Crystal; Symmetry; System; Method; Calculated smallest direct gap [eV]; experiment
As1 B2 Sb1; R3m; -; HSE06@PBE; 1.985; -
HfSi2N4; P21/m; -; DFT-r2SCAN; 2.759; -
Rb2 S3; Cmc2_1; at the lattice parameters of Cs2S3; HSE06@PBE; 2.467; -
Ba2 O6 Ti1 Zr1; P4mm; -; GW (G0W0 from PBE); 4.154; -
cubic RbCdF3; Pm-3m; at the lattice parameters of KCdF3; DFT-PBEsol; 4.678; -
Hf1 N8 Si5; I-4; -; HSE06@PBE; 4.840; -
paraelectric LiTaO3; -; -; mBJ; 4.777; LiTaO3 (R3c): smallest direct gap = 4.9 eV (298 K)
B1 N1; P-6m2; -; DFT (LDA); 4.262; B1 N1 (hexagonal (h-B1 N1), P63/mmc): smallest direct gap = 6.45 eV (film, doped, 300 K, photocurrent excitation spectroscopy)